Calculated properties

RuRh2Sr2 (#71)
functional: LDA
net magnetic moment: 0.09 μB/atom

MnPd2Ni6 (C2/m)
functional: PBEsol
volume: 11.6 Å³/atom

C4H12CuN2O4 (#14), under an applied pressure of 0.5 GPa
functional: HSE06+D3
volume: 8.1 Å³/atom
experimental value: C4H12CuN2O4 (P21/c) at ambient pressure: volume 8.71 Å³/atom (295 K, diffraction)

rock-salt CdTe, +1.5% (110) biaxial strain
functional: SCAN
density of states within about 0.2 eV of the Fermi level: 0.437 states/eV per atom
mean Fermi velocity: 5.317 10⁵ m/s
energy relative to the unstrained cell: 2.418 meV/atom
mean in-plane stress, positive in tension: 1.218 GPa

MoTa2O8 (#35)
functional: PBEsol
hole mass (harmonic mean over directions): 2.395 m_e
median energy of the optical transitions: 4.924 eV

HgZn4S3Se2 (Imm2)
functional: HSE06
density: 5.330 g/cm³
mean distance to the nearest neighbour: 2.405 Å
lattice constant a: 3.961 Å
lattice constant b: 3.978 Å
lattice constant c: 28.32 Å
mean distance from the Hg site to its 4 nearest neighbours: 2.592 Å

Co5Al6 (Immm), +1.6% uniaxial strain along [100], other dimensions held
functional: r2SCAN-L
density of states within about 0.4 eV of the Fermi level: 0.443 states/eV per atom

AuAg2RbSe2 (#12)
functional: PET-OMat-S (machine-learned potential)
formation energy: -0.48 eV/atom

Al6AsSb5 (#25)
functional: SCAN
calculated smallest direct gap: 1.091 eV

R-Nb2O5 (C2/m), +2.4% uniaxial strain along [001], other dimensions held
functional: r2SCAN
hole mass (harmonic mean over directions): 1.992 m_e
energy relative to the unstrained cell: 4.667 meV/atom
uniaxial stress, positive in tension: 4.484 GPa

In4Mn2Sc (#139)
functional: r2SCAN
remark: doubtful: two programs disagree under PBEsol
density: 7.052 g/cm³

B2NP (Pmma)
functional: HSE06+D3(BJ)
remark: doubtful: it includes the strain energy of another functional's geometry
formation energy: -0.27 eV/atom

wurtzite MgS (#186), initialized in the wurtzite phase
functional: vdW-DF-cx
remark: doubtful: it includes the strain energy of another functional's geometry
energy relative to the P3m1 structure: -6.41 meV/atom

MgC2 (#136), +1.5% (110) biaxial strain
functional: PBEsol
remark: doubtful
hole mass (harmonic mean over directions): 1.515 m_e

Pd6MnTi (#123), under an applied pressure of 10 GPa
functional: PBEsol
lattice constant a: 3.801 Å
lattice constant c: 7.613 Å
density: 11.20 g/cm³
mean distance to the nearest neighbour: 2.682 Å
mean distance from the Ti site to its 12 nearest neighbours: 2.683 Å

BaSbTe2F (#123)
functional: r2SCAN
bulk modulus: 48 GPa

Cs3SO4H (#215), +2% [111] uniaxial strain, lateral dimensions fixed
functional: HSE06
mean distance to the nearest neighbour: 2.163 Å
shortest distance from O to its first shell of neighbours: 1.477 Å
longest distance from O to its first shell of neighbours: 1.477 Å

TlWCl6 (#216)
functional: PET-MAD-S 1.6 (machine-learned potential)
formation energy: -1.10 eV/atom

In2Al3P4Sb (Imm2)
functional: WC
calculated smallest direct gap: 0.969 eV

α2-AlTi3, -1.2% (10-10) biaxial strain
functional: HISS
volume: 16.1 Å³/atom
experimental value: unstrained AlTi3 (P63/mmc): volume 16.72 Å³/atom (300 K, diffraction)

NbMnAl (P63/mmc), spins ferromagnetic
functional: r2SCAN
remark: doubtful
volume: 15.7 Å³/atom

Al3B2P3As2 (#160)
functional: PET-MAD-S 1.6 (machine-learned potential)
remark: without LO-TO splitting
highest zone-center phonon frequency: 730 cm-1

FeIn5 (I4/mcm)
functional: r2SCAN
calculated band gap: 0.00 eV

As2S2Se (R3m)
functional: HSE06+D3(BJ)
volume: 19.9 Å³/atom

CoTiGe (#189), under an applied pressure of 2.5 GPa
functional: LDA
density of states within about 0.2 eV of the Fermi level: 0.917 states/eV per atom
largest spin moment on one atom: 0.000 μB

Hg3Mg2CaO6 (#12)
functional: HSE06
calculated smallest direct gap: 3.639 eV
hole mass (harmonic mean over directions): 1.243 m_e

MgK2SnS4 (P-42m)
functional: r2SCAN
volume: 29.9 Å³/atom

Ag3Ti2 (#139), under an applied pressure of 5 GPa
functional: PBEsol
calculated band gap: 0.00 eV

YSc2Sn4 (Immm)
functional: PET-OMat-S (machine-learned potential)
remark: without LO-TO splitting
highest zone-center phonon frequency: 223 cm-1

GaAlFe2Cr4 (#59), -2% (010) biaxial strain
functional: LDA
density of states within about 0.4 eV of the Fermi level: 0.821 states/eV per atom

PdMo (#51), +4.5% (100) biaxial strain
functional: PBEsol
density of states within about 0.2 eV of the Fermi level: 0.871 states/eV per atom
mean Fermi velocity: 3.333 10⁵ m/s
energy relative to the unstrained cell: 76.68 meV/atom
mean in-plane stress, positive in tension: 16.48 GPa

Hf2V6SiGe3 (C2)
functional: MACE-MPA-0 (machine-learned potential)
formation energy: -0.29 eV/atom